First-principles data

* zinc-blende CdS [F-43m], -2.4% biaxial strain in the (001) plane: DFT-PBE mean electron effective mass 0.12 electron masses [measured: unstrained CdS (P63mc): electron mass 0.21 m_e (average weighted mass)]
* rhombohedral TlBiSe2 (thallium bismuth selenide) [R-3m, No. 166]: DFT-PBEsol bulk modulus 42 GPa [measured: bulk modulus 35.1 GPa (powder, equation of state under pressure)]